First-principles data

- rhombohedral Zr2Ti3N5 (R-3m, rhombohedral), -2% [1-100] uniaxial strain: DFT (PBE) mean transverse strain 0.521 %
- W3S5Se, free-standing 2D crystal: DFT (PBE) (remark: doubtful) electron affinity 3.4 eV
- orthorhombic GeSe2 (Ibam, orthorhombic): PBE+D3 electron effective mass 0.49 electron masses
- GeSiCSn (P3m1): r2SCAN meta-GGA density of states within about 0.2 eV of the Fermi level 0.167 states/eV per atom
- cubic CsCl (Pm-3m, cubic), (110)-plane biaxial strain: -4.5%, cell clamped out of plane: DFT (PBE) energy relative to the unstrained cell 20.57 meV/atom, mean in-plane stress, positive in tension -2.132 GPa
- monoclinic AuHgPbP2 (Cm, monoclinic): DFT (PBEsol) density of states within about 0.2 eV of the Fermi level 0.343 states/eV per atom
- orthorhombic Gd2Cu2Ga (Cmce, orthorhombic): PBE+U largest spin moment on one atom 7.030 μB
- SnZnO2 (P4mm): r2SCAN+D3(BJ) formation energy -1.3 eV per atom
- monoclinic HfScTi2Si4 (Pm, monoclinic): PET-OMAD-S (machine-learned potential) lowest optical phonon at the zone centre (negative if imaginary) 140.0 cm⁻¹
- monoclinic Zr3NiSi4 (Pm, monoclinic): DFT (PBEsol) density of states within about 0.2 eV of the Fermi level 0.504 states/eV per atom
- tetragonal AuI (P42/ncm, tetragonal): DFT-LDA calculated band gap 0.9 eV
- ZnO, +0.8% [1-100] uniaxial strain: Tersoff (force field) lowest optical phonon at the zone centre (negative if imaginary) 128.2 cm⁻¹
- hexagonal WRuP2Br2 (P-6m2, hexagonal): rev-vdW-DF2 formation energy 0.2 eV per atom
- tetragonal RuIrO4 (P-421m, tetragonal), under biaxial strain of +1.5% in the (110) plane: r2SCAN meta-GGA density of states within about 0.4 eV of the Fermi level 0.468 states/eV per atom, energy relative to the unstrained cell 9.992 meV/atom, mean in-plane stress, positive in tension 10.06 GPa
- hexagonal Au2AgPd (P-6m2, hexagonal): SevenNet-l3i5 (machine-learned potential) formation energy -0.1 eV per atom
- orthorhombic Nb2O5 (Pmmn, orthorhombic): DFT (PBE) calculated smallest direct gap 2.840 eV; vs expt.: Nb2O5 (orthorhombic T-phase, Pbam): band gap = 3.42 eV (powder, UV-vis spectroscopy)